Calculated properties

When TiSn2O6 [P42/mnm] (temperature: 300, mass of: Sn, mass: 178.5) is calculated with Boltzmann equation in r2SCAN, with Sn's mass set to 178.5, the share of the lattice thermal conductivity that is tunnelling between modes at 300 K by the Boltzmann equation in r2SCAN, with one element's mass changed is 2.39 %, the share of the heat-carrying phonons' scattering that is by four-phonon collisions at 300 K by the Boltzmann equation in r2SCAN, with one element's mass changed is 3.7 %, the free path beyond which half of the heat is carried at 300 K by the Boltzmann equation in r2SCAN, with one element's mass changed is 77.7 nm, the lattice thermal conductivity along a at 300 K by the Boltzmann equation in r2SCAN, with one element's mass changed is 16.72 W/(m K), the lattice thermal conductivity along b at 300 K by the Boltzmann equation in r2SCAN, with one element's mass changed is 16.72 W/(m K) and the lattice thermal conductivity along c at 300 K by the Boltzmann equation in r2SCAN, with one element's mass changed is 19.09 W/(m K).
We ran HSE06 on NaInSi2O6 clinopyroxene and found that its volume is 12 Å³ per atom. When it is measured, the volume is 11.59 Å³/atom (diffraction).
When SrPo [Fm-3m] is calculated with DD-r2SCANH with spin-orbit coupling, the calculated band gap is 2.0 eV.
We ran r2SCAN on hexagonal KZnP [P63/mmc] and found that its formation energy is -0.6 eV per atom.